DFT results

ordered ZnS₀.₅Se₀.₂₅Te₀.₂₅ (P1) (P1-type order, 50% pairs of dissimilar atoms) was studied in PET-OMat-S (machine-learned potential), where its cell volume per atom equals 23.2 Å³ per atom.
Measurements on AlN (P63mc) find a C13 of 98.9 GPa (single crystal, 300 K), a C33 of 388.5 GPa (single crystal, 300 K), a C44 of 125 GPa, a Poisson's ratio of 0.25 (hexagonal, ceramic), a Knoop hardness of 1200 kgf/mm² (wurtzite, 300 K) and a longitudinal speed of sound of 10400 m/s (single crystal, thickness extensional mode). Within rev-vdW-DF2, 2H-AlN is found to have an elastic constant C13 of 99.35 GPa, an elastic constant C33 of 361.9 GPa, an elastic constant C44 of 112.8 GPa, a Poisson's ratio (Voigt–Reuss–Hill average) of 0.243, an estimated Vickers hardness (empirical correlation) of 18.51 GPa and a longitudinal wave speed cL in a polycrystal of 10.59 km s⁻¹.
Within GGA-PBE, ZnSnN₂ (R3m) is found to have a cell volume per atom of 14.1 Å³ per atom.
LuAlO3 (R3c) (-0.8% biaxial strain in the (0001) plane) was studied in HSE06@PBE, where its calculated smallest direct gap equals 7.240 eV.
Mg₁₄HfSn (Amm2) was studied in MACE-MPA-0 (machine-learned potential), where its cell volume per atom equals 22.5 Å³ per atom.
Within PET-OMAD-S (machine-learned potential), CdZnAsCl (R3m) is found to have a cell volume per atom of 25.5 Å³ per atom.
NbO₂ (I4₁/amd) ([110] axis strained uniaxially by -1%) was studied in PET-MAD-S 1.6 (machine-learned potential), where its strain energy per atom equals 0.810 meV atom⁻¹ and its uniaxial stress (tension positive) equals -2.191 GPa.
Within GGA-PBEsol, Ga2SbP2As (Imm2) (remark: without LO-TO splitting) is found to have a highest optical phonon frequency at Γ of 375 1/cm.
ScInO₃ (R3c) (cell parameters taken from InGaO₃) was studied in GGA-PBEsol, where its εs equals 13.2.
CdZn3S2Se2 (R3m) (+2.4% biaxial strain in the (11-20) plane, other dimensions held) was studied in r²SCAN, where its εs equals 10.1.
IrNiGeSi (Pmn21) (on the lattice of IrPtGeSi) was studied in GGA-PBEsol, where its average distance from each atom to its closest neighbor equals 2.425 Å and its avg. NN distance at the Ni site (10 neighbors) equals 2.676 Å.
AgInCl₄ (C2/m) was studied in PBE+D3(BJ) (remark: doubtful), where its conventional-cell β equals 102.2 ° and its avg. NN distance at the Ag site (4 neighbors) equals 2.731 Å.
Sr₂GaBiO₆ (Fm-3m) was studied in GGA-PBEsol (remark: doubtful), where its Hill shear modulus equals 78.61 GPa, its Young's modulus (Voigt–Reuss–Hill average) equals 198.9 GPa, its elastic constant C11 equals 249.6 GPa, its elastic constant C12 equals 86.60 GPa, its elastic constant C44 equals 76.74 GPa and its Poisson's ratio (Voigt–Reuss–Hill average) equals 0.265.
ZrTiSi2 (Pmc21) was studied in GGA-PBE, where its density of states within about 0.4 eV of the Fermi energy equals 0.393 states/eV per atom.
CTiO₄ (Pmn2₁) was studied in SevenNet-l3i5 (machine-learned potential) (remark: without LO-TO splitting), where its highest optical phonon frequency at Γ equals 1980 1/cm.
ordered Ge₀.₇₅Sn₀.₂₅ (P-3m1) ((0001)-plane biaxial strain: +0.8%) was studied in GGA-PBE (remark: without LO-TO splitting), where its highest optical phonon frequency at Γ equals 247 1/cm.
WMo2Pt6 (C2/m) was studied in PET-OMat-S (machine-learned potential), where its lowest optical phonon frequency at Γ (imaginary shown as negative) equals 72.24 1/cm.
Within AM05, ordered GaP₀.₂₅As₀.₇₅ (P-4m2) is found to have a cell volume per atom of 22.1 Å³ per atom.
As measured, Mg2SiO4 (Pnma) at ambient pressure has a density of 3.222 g/cm³ (300 K). Mg₂SiO₄ (I4/mmm) (at 2.5 GPa) was studied in GGA-PBE, where its cell length a equals 3.484 Å, its c lattice constant equals 10.70 Å, its crystal density equals 3.599 g/cc, its average distance from each atom to its closest neighbor equals 1.816 Å, its distance from magnesium to the closest atom in its first coordination shell equals 1.952 Å and its first-shell Mg bond distance (max.) equals 1.952 Å.
MgSeO4 (Cmcm) (+3% biaxial strain in the (001) plane) was studied in PBEsol+D3(BJ), where its strain energy per atom equals 10.93 meV atom⁻¹ and its avg. in-plane stress (+ = tension) equals 4.832 GPa.
Within GGA-PBEsol, CrMoN₂ (P-3m1) is found to have a density of states within about 0.2 eV of the Fermi energy of 0.654 states/eV per atom and an average electron speed at the Fermi level of 4.518 10⁵ m/s.
Within GFN1-xTB (tight binding), zinc blende InP ((001)-plane biaxial strain: -1.5%) is found to have a lowest optical phonon frequency at Γ (imaginary shown as negative) of 338.4 1/cm.
Zn₆CN₂Te (Pmn2₁) ((100)-plane biaxial strain: +3.6%) was studied in GGA-PBE, where its first-shell Zn bond distance (max.) equals 2.064 Å and its εzz (z normal to the (100) plane) equals -3.018 %.
Ca₂ZnO₂Cl₂ (I4/mmm) (at 5 GPa) was studied in GGA-PBEsol, where its cell volume per atom equals 15.1 Å³ per atom.
Within SCAN, SiPb (Pm-3m) is found to have an E_form of 0.72 eV atom⁻¹.
HfGeSi₂O₈ (Pm) was studied in MACE-MPA-0 (machine-learned potential), where its cell volume per atom equals 9.5 Å³ per atom.
Within MACE-MPA-0 (machine-learned potential), CsMnI₃ (P6₃/mmc) (+2.4% shear deformation between [1-100] and [0001]) is found to have a strain energy per atom of 0.119 meV atom⁻¹ and a shearing stress of 0.040 GPa.
LiNO₂ (Imm2) was studied in GGA-PBEsol, where its crystal density equals 2.183 g/cc, its average distance from each atom to its closest neighbor equals 1.502 Å, its cell length a equals 3.177 Å, its lattice parameter b equals 5.074 Å, its c lattice constant equals 4.997 Å and its avg. NN distance at the Li site (7 neighbors) equals 2.247 Å.
PtAgCuAl (Pmmm) ([010] axis strained uniaxially by -1%) was studied in LDA, where its density of states within about 0.2 eV of the Fermi energy equals 0.378 states/eV per atom and its average electron speed at the Fermi level equals 7.126 10⁵ m/s.
MnPdAs (P-62m) was studied in LAK, where its density of states within about 0.2 eV of the Fermi energy equals 0.284 states/eV per atom, its spin polarization near EF equals 59.22 % and its max. atomic spin moment ms equals 4.117 μB.
Within GGA-PBE, InAlPSb (Pmm2) (+2% biaxial strain in the (001) plane) is found to have a first-shell Sb bond distance (max.) of 2.802 Å and an εzz (z normal to the (001) plane) of -2.070 %.
ordered In₀.₅Sc₀.₅N (P3m1) (P3m1-type order, 25% pairs of dissimilar atoms) was studied in LDA, where its cell length a equals 3.560 Å, its c lattice constant equals 10.29 Å, its crystal density equals 5.523 g/cc and its average distance from each atom to its closest neighbor equals 2.089 Å.